Simulation summary

According to HSE06@PBE, MgZnSn2O6 [Cm, monoclinic] has a calculated band gap of 3.34 eV.

In the lab, Mo0.5W0.5Se2 (monolayer, P63/mmc) shows an optical gap of 1.63 eV (monolayer, 12 K, photoluminescence). According to GLLB-SC, WMoSe4 [P-6m2, hexagonal] (+2.4% biaxial strain in the (0001) plane) has a calculated band gap of 1.01 eV.